Calculated properties

We ran GGA-PBE on Co4AgCu3 (space group I4/mmm, tetragonal) and found that its E_f is 0.28 eV per atom.

We ran PW91 on Ag and found that its stiffness matrix element C44 is 40.63 GPa, its VRH Poisson's ratio is 0.367, its polycrystalline longitudinal elastic wave velocity vl is 3.577 km s⁻¹, its S-wave velocity of the polycrystalline material is 1.640 km s⁻¹ and its Debye temperature from elastic constants is 210.6 K. When it is measured, the C44 is 46.1 GPa (single crystal), the Poisson's ratio is 0.37 (polycrystal, 295 K), the longitudinal speed of sound is 3.7 km/s, the transverse speed of sound is 1.6 km/s (isotropic) and the Debye temperature is 225 K (compiled low-temperature limit).

When BaSrCrBiS6 (space group F-43m, cubic) is calculated with LDA+U, the calculated electronic band gap is 0.00 eV.

When RuNiSi2 (space group P4/mmm, tetragonal) is calculated with GGA-PBEsol, the density of states within about 0.2 eV of the Fermi energy is 0.340 states/eV per atom, the average vF is 4.782 10⁵ m/s, the shear modulus (VRH average) is 81.20 GPa, the Hill-averaged Young's modulus is 218.8 GPa, the stiffness matrix element C11 is 352.5 GPa and the stiffness matrix element C12 is 176.5 GPa.

We ran r²SCAN on In3La (space group P4/mmm) (on the lattice of Li3La) (remark: doubtful) and found that its density of states within about 0.2 eV of the Fermi energy is 0.647 states/eV per atom and its average vF is 5.509 10⁵ m/s.

When Pd4GeTi (space group P-6m2, hexagonal) (3 GPa) is calculated with MACE-MPA-0 (machine-learned potential), the average volume per atom is 15.1 Å3/atom.

We ran RPBE on Sr2HfMnO6 (space group P4/mmm, tetragonal) (+2.4% biaxial (001) strain at constant perpendicular cell length) (remark: not the ground state; doubtful) and found that its density of states within about 0.2 eV of the Fermi energy is 0.215 states/eV per atom and its spin polarization near the Fermi level is 72.05 %.

We ran WC on PbZnSSe (space group P3m1, trigonal) (2 GPa) and found that its hole effective mass (harmonic mean over directions) is 0.652 m_e.

We ran GGA-PBE on SrPdZnGe2 (space group I-4m2, tetragonal) (ε = +3% along [100], all other strain components zero) and found that its calculated electronic band gap is 0.00 eV.

We ran GGA-PBE on SnF2 (space group P4_12_12, tetragonal) (+1% (110) biaxial strain) and found that its energy difference ΔE with respect to the unstrained lattice is 0.273 meV per atom and its mean in-plane normal stress in the tension-positive convention is 0.211 GPa.

When SnGe2N4 (space group Pm) is calculated with HSE06@PBE, the calculated lowest direct bandgap is 2.107 eV.

We ran HSE06@PBE on InAlSeTe (space group P3m1) (+1.6% biaxial strain in the (0001) plane, other dimensions held) and found that its calculated lowest direct bandgap is 0.903 eV.

When TaVN2 (space group P3m1, trigonal) (3 GPa) is calculated with GGA-PBEsol, the relative volume variation is -1.170 %.

We ran GGA-PBEsol on a sheet of Mo4Se7S (remark: doubtful) and found that its electron affinity is 3.77 eV.

We ran GGA-PBEsol on Si (space group Pm-3m, cubic) (2.5 GPa) and found that its average volume per atom is 15.5 Å3/atom. Measurements on Si (Fd-3m) at ambient pressure find a volume of 20.02 Å³/atom (300 K, diffraction).

When TiTa2NbC4 (space group Cmmm, orthorhombic) (+0.8% (001) biaxial strain) is calculated with LDA, the lattice parameter along the a axis is 6.257 angstrom, the lattice parameter b is 8.853 angstrom, the cell length c is 3.090 angstrom, the ρ is 10.69 g/cm³, the average nearest-neighbor distance is 2.191 angstrom and the minimum first-shell distance around Ti is 2.177 angstrom.

We ran GGA-PBEsol on HfV3Si8 (space group Amm2, orthorhombic) (keeping the HfTi3Si8 lattice) and found that its density of states within about 0.4 eV of the Fermi energy is 0.597 states/eV per atom.

When VZr4Ti3Si8 (space group Pm, monoclinic) is calculated with MACE-MPA-0 (machine-learned potential) (remark: without LO-TO splitting), the highest phonon wavenumber at q = 0 (without LO–TO splitting) is 398 cm-1.

When Pb2HfSnO6 (space group Pmm2, orthorhombic) (+0.8% uniaxial deformation along [100]) is calculated with PET-OMAD-S (machine-learned potential), the average volume per atom is 13.9 Å3/atom.

When HfZrSn2S8 (space group C2/m, monoclinic) is calculated with r²SCAN, the conduction-band effective mass is 0.25 m_e.

We ran PET-OMat-S (machine-learned potential) on SnSi5C6 (space group P3m1, trigonal) and found that its stiffness matrix element C44 is 136.2 GPa.

When bcc Cd is calculated with PET-MAD-S 1.6 (machine-learned potential), the total energy relative to the hexagonal close-packed (A3) phase is 66.30 meV per atom.

We ran GGA-PBEsol on SnSiO4 (space group Cmmm) (+3% biaxial strain in the (010) plane) and found that its calculated electronic band gap is 1.08 eV.

When CoPt3GeSi3 (space group Pm) is calculated with SevenNet-0 (machine-learned potential), the bulk modulus is 164 GPa.